Simulation summary

According to rev-vdW-DF2, NbSCl2 in C2, #5 has an average volume per atom of 23 A^3/atom.
As measured, HgI (I4/mmm) at ambient pressure has a volume of 34.92 Å³/atom (150 K, diffraction). At the MACE-MPA-0+D3(BJ) (machine-learned potential) level, the mercury iodide HgI in I4/mmm, #139 (under 0.5 GPa pressure) shows an average volume per atom of 35 A^3/atom.
At the PBEsol level, the Mg-Hf-Ni compound MgHfNi4 in F-43m, #216 shows an average volume per atom of 13 A^3/atom.
According to MACE-MPA-0 (machine-learned potential), the yttrium nickel silicide Y2Ni2Si in Immm, #71 has an average volume per atom of 18 A^3/atom.
As measured, unstrained W (Im-3m) has a volume of 15.85 Å³/atom (diffraction). According to PBEsol, bcc W (-0.75% [111] uniaxial strain) has an average volume per atom of 16 A^3/atom.
According to HSE06, the lead tin telluride PbSn2Te3 in P-3m1, #164 has an average volume per atom of 33 A^3/atom.
At the HSE06 level, NaLiTa2O6 in R3 (R3 order with 100% unlike pairs) shows an average volume per atom of 11 A^3/atom.
At the rVV10 level, Nb2VReS8 in Imm2 shows an average volume per atom of 19 A^3/atom.
According to PBEsol, PtZr3S6Se2 in R-3m, #166 has an average volume per atom of 22 A^3/atom.
As measured, unstrained Cr3Si (Pm-3n) has a volume of 11.81 Å³/atom (diffraction). According to MACE-MPA-0 (machine-learned potential), Cr3Si in Pm-3n (+2% biaxial strain in the (001) plane) has an average volume per atom of 12 A^3/atom.
At the EAM (force field) level, the Co-Ag-Al compound CoAg5Al in I4mm, #107 shows an average volume per atom of 16 A^3/atom.
At the PET-OMat-S (machine-learned potential) level, the strontium indium aluminum sulfide SrInAlS4 in P4/nbm, #125 shows an average volume per atom of 26 A^3/atom.